DFT results

| compound | symmetry | system | functional | remark | result | observed |
|---|---|---|---|---|---|---|
| rhombohedral Co5Pd3 | R3m, No. 160 | - | EAM (force field) | - | atomic volume 12.7 Å³ per atom | - |
| UAuSb2 | P4/nmm | - | DFT-PBEsol | - | magnetic moment per atom 0.00 μ_B/atom | saturation moment per atom 0.2 μB (1.9 K, spontaneous magnetization) |
| C7H11NO4 | P21 | at 4 GPa | r2SCAN+rVV10 | doubtful | conduction-band effective mass 3.81 m0 | - |
| tetragonal MgHf4N5 | I4/m, No. 87 | [001] axis strained by +1.5%, remaining dimensions unchanged | DFT-r2SCAN | doubtful | energy difference ΔE with respect to the unstrained lattice 4.187 meV atom⁻¹ | - |
| monoclinic Mg4In4Ga | Cm, No. 8 | - | OFR2 | doubtful: it includes the strain energy of another functional's geometry | ΔH_f -0.06 eV per atom | - |
| rhombohedral La6WO12 | R-3, No. 148 | - | GW (G0W0 from r2SCAN) | - | calculated bandgap 5.02 eV | - |
| monoclinic Ag2ZnSiSe2Te2 | C2, No. 5 | uniaxial [100] strain of -1% | WC | - | calculated bandgap 0.32 eV | - |
| MoAs2 | C2/m | +2.4% biaxial strain in the (001) plane | DFT-PBEsol | - | density of states N(E) averaged over approximately E_F ± 0.2 eV 0.412 states/eV per atom; energy difference ΔE with respect to the unstrained lattice 16.57 meV atom⁻¹; average in-plane normal stress (+ tensile, − compressive) 6.360 GPa | - |
| CdMn2O4 | Imma | - | DFT-PBEsol | - | lowest zone-center optical phonon frequency (negative if imaginary) 65.32 1/cm | - |
| VAsO5 | P4/nmm | - | HSE06+D3 | - | calculated lowest direct band-gap energy E_dir 3.761 eV; median ħω of optical transitions 8.769 eV | - |
| Sc2CrAuC | Cmmm | spins parallel | DFT-r2SCAN | doubtful | atomic volume 16.1 Å³ per atom | - |
| orthorhombic hafnium(IV) oxide | Pca21, No. 29 | - | DFT-r2SCAN | - | harmonic mean of the directional hole effective masses 1.959 m0 | - |
| VHf2SeS5 | Cm | at 1 GPa | DFT (LDA) | - | density of states N(E) averaged over approximately E_F ± 0.2 eV 0.485 states/eV per atom; DOS spin polarization near E_F 93.73 %; maximum spin magnetic moment on a single atom 0.973 μ_B | - |
| tetragonal Bi2LaAlO6 | P4/mmm, No. 123 | - | DFT-HSE06 | doubtful | calculated lowest direct band-gap energy E_dir 0.470 eV | - |
| monoclinic PdS2O5 | C2/c, No. 15 | (010) in-plane biaxial strain of +2.4% | LMBJ | - | calculated bandgap 1.76 eV | - |
| tetragonal TaNbMn2Ni4 | P4/mmm, No. 123 | uniaxial [001] strain of +1% | TM | - | magnetic moment per atom 0.64 μ_B/atom | - |
| monoclinic Hf2FeCo6 | C2/m, No. 12 | - | DFT-PBEsol | - | magnetic moment per atom 0.86 μ_B/atom | - |
| 1T-Sc2CCl2 | P-3m1 | - | MACE-MPA-0+D3(BJ) (machine-learned potential) | - | elastic constant C44 13.05 GPa; Poisson's ratio (Voigt–Reuss–Hill average) 0.260 | - |
| rhombohedral InGa4Al2Sb7 | R3m, No. 160 | (0001) in-plane biaxial strain of -4.5% | DFT-r2SCAN | - | lattice constant a 4.194 Å; c lattice constant 77.08 Å; density 5.515 g/cm^3; mean nearest-neighbor separation 2.615 Å; shortest In–neighbor distance in the first coordination shell 2.712 Å; maximum first-shell In–neighbour separation r_max 2.807 Å | - |
| monoclinic Ag2ZnSiSSe3 | Cm, No. 8 | (001) in-plane biaxial strain of -1.2% | DFT-PBEsol | - | conduction-band effective mass 0.12 m0 | - |
| orpiment (As2S3) | P21/c | -1.2% uniaxial strain along [001] | revM11 | - | calculated lowest direct band-gap energy E_dir 8.065 eV | unstrained As2S3 (phase not stated): smallest direct gap 2.9 eV (single crystal, optical absorption and reflectivity) |
| Sc3Y2Al2N7 | R3m | - | DFT-r2SCAN | - | harmonic mean of the directional hole effective masses 0.454 m0 | - |
| Cu2B2S3Se | Pc | +3% uniaxial strain along [100] | HLE16 | - | calculated bandgap 2.70 eV | - |
| γ-molybdenum monocarbide | - | - | DFT-PBEsol | - | density of states N(E) averaged over approximately E_F ± 0.2 eV 0.213 states/eV per atom; average band velocity magnitude at E_F 5.672 10⁵ m/s | - |